Calculated properties

| compound | space group | system | functional | remark | result | experiment |
|---|---|---|---|---|---|---|
| Ga3BP4 | R3m | - | DFT (LDA) | - | calculated direct gap Eg,dir 0.831 eV | - |
| MgLu2SiO6 | I4/m | - | r²SCAN+D3(BJ)-ATM | doubtful: it includes the strain energy of another functional's geometry | ΔEf -3.38 eV per atom | - |
| V2ScMgN | P4/mmm | - | DFT (LDA) | - | mean density of states in a window of roughly ±0.2 eV centred on EF 0.794 states/eV per atom | - |
| Fe2Ni3Ag | P4/mmm | - | DFT (LDA) | - | mean density of states in a window of roughly ±0.2 eV centred on EF 0.797 states/eV per atom; spin polarization P close to the Fermi level -51.62 %; largest local magnetic moment (spin contribution) 2.504 μ_B | - |
| LuOsSi3 | I4mm | - | MACE-MPA-0 (machine-learned potential) | - | average volume per atom 17.0 Å3/atom | - |
| GaMgNO | Pca21 | - | MACE-MPA-0 (machine-learned potential) | - | ΔEf -1.56 eV per atom | - |
| Au4TeSe | P4mm | - | r²SCAN+D3(BJ) | - | highest zone-center phonon frequency of the computed cell 212.9 cm-1 | - |
| Ga4CO4 | I-4 | - | TASK | doubtful | directional harmonic mean hole mass ⟨1/mh*⟩⁻¹ 1.498 m0 | - |
| ordered Hf0.5Zr0.5O2 | Pmn21 | +3% uniaxial strain along [100], other dimensions held | DFT (r2SCAN) | - | ε(0) 30.8 | Hf0.5Zr0.5O2 (alloy, mixed orthorhombic/tetragonal): static permittivity 61 (298 K, 10 nm ALD film, oxygen-deficient (0.1 s ozone dose), 1 kHz, zero bias, small-signal capacitance) |
| AgNCO | P21/m | -1% biaxial strain in the (001) plane | rVV10 | - | calculated E_gap 2.82 eV | - |
| GaZnIr2 | P4/mmm | - | hybrid DFT (HSE06) | - | ΔEf -0.49 eV per atom | - |
| Cd3Mg2S3Se2 | R3m | +3% biaxial strain in the (0001) plane, other dimensions held | OFR2 | - | E_strain 15.43 meV per atom; mean in-plane stress σ∥ (positive = tensile) 3.455 GPa | - |
| SrSnO3 | R-3 | - | PET-OMat-S (machine-learned potential) | - | average volume per atom 15.2 Å3/atom | SrSnO3 (Pnma): volume 13.07 Å³/atom (diffraction) |
| Ca4As2HBr | R-3m | - | DFT (r2SCAN) | - | min. optical phonon freq. at Γ (imag. as negative) 52.19 cm-1; ε∞ (isotropic average) 5.790; orientationally averaged refractive index in the long-wavelength limit 2.406 | - |
| VMo2TiSi4 | Pmm2 | - | optPBE-vdW | - | mean density of states in a window of roughly ±0.2 eV centred on EF 0.574 states/eV per atom | - |
| ZrPtSe3Te | P3m1 | - | r²SCAN+D3(BJ) | without LO-TO splitting | maximum zone-center phonon frequency (no LO-TO splitting) 255 cm-1 | - |
| Al2ZnAgCa | Imm2 | - | WC | - | mean density of states in a window of roughly ±0.2 eV centred on EF 0.457 states/eV per atom | - |
| Ba2CuNiGe6 | Amm2 | at 8 GPa | SG4 | - | mean density of states in a window of roughly ±0.2 eV centred on EF 0.300 states/eV per atom | - |
| ordered Ga0.8Al0.2As | I-4 | - | PET-OMAD-S (machine-learned potential) | - | ΔEf -0.33 eV per atom | - |
| ordered TaSi1.5Ge2.5 | R3m | - | DFT (r2SCAN) | - | crystallographic density Dx 5.949 g/cc; average nearest-neighbor distance ⟨dNN⟩ 2.427 Å; unit cell dimension a 3.888 Å; length of lattice vector c 51.76 Å; mean distance d_avg of the 4 nearest atoms from the Ta site 2.542 Å | - |
| SrZn2Y | Fm-3m | - | DFT (r2SCAN) | - | mean density of states in a window of roughly ±0.2 eV centred on EF 0.651 states/eV per atom; average band velocity magnitude at EF 4.867 10⁵ m/s; ħω_p (directional average) 4.620 eV; direction-averaged ρλ 13.70 10⁻¹⁶ Ω m² | - |
| wurtzite MgSe | P63mc | - | DFT-PBEsol | - | ε(0) 7.3 | - |
| Ga2Y3ScN6 | P3m1 | - | BLYP | - | calculated E_gap 0.97 eV | - |
| Bi2OS2 | P4/nmm | - | r²SCAN+D3(BJ)+SOC | - | average volume per atom 21.7 Å3/atom | - |
| A-type Y2O3 | P-3m1 | +5.4% shear strain between [0001] and [11-20] | DFT (r2SCAN) | - | ε(0) 18.9 | Y2O3 (Ia-3): static permittivity 15 (gate dielectric) |
| MnP-type PtGe | Pnma | -1.5% biaxial strain in the (001) plane | DFT-PBEsol | - | average volume per atom 16.0 Å3/atom | unstrained PtGe (Pnma): volume 16.08 Å³/atom (diffraction) |
| chalcopyrite GaCuSe2 | - | +1.6% uniaxial strain along [100], other dimensions held | CHGNet 0.3.0+D3(BJ) (machine-learned potential) | - | E_strain 1.157 meV per atom; tension-positive uniaxial stress 1.058 GPa | - |
| InAuTi | F-43m | - | DFT (r2SCAN) | - | conduction-band effective mass 0.67 m0 | - |
| MgAuCa2 | P4/mmm | - | hybrid DFT (HSE06) | - | mean density of states in a window of roughly ±0.2 eV centred on EF 0.695 states/eV per atom; average band velocity magnitude at EF 5.572 10⁵ m/s; Hill shear modulus 16.69 GPa; Hill-averaged Young's modulus 43.12 GPa; elastic modulus C11 51.48 GPa; elastic modulus C12 20.91 GPa | - |
| Zn6S5Se | R3m | - | DFT-PBEsol | - | min. optical phonon freq. at Γ (imag. as negative) 38.50 cm-1; directionally averaged lattice thermal conductivity κL at room temperature 18.67 W/m·K; lattice contribution to the thermal conductivity normal to the c axis at room temperature 20.65 W/m·K; κL along the c axis at room temperature 14.71 W/m·K; mean κ_lat of the monoisotopic crystal at room temperature 19.77 W/m·K | - |
| Tl2ZnSe4 | I-4 | - | hybrid DFT (HSE06) | - | calculated E_gap 1.03 eV | - |
| Zn3PbSSe3 | P3m1 | - | WC | - | calculated direct gap Eg,dir 1.057 eV | - |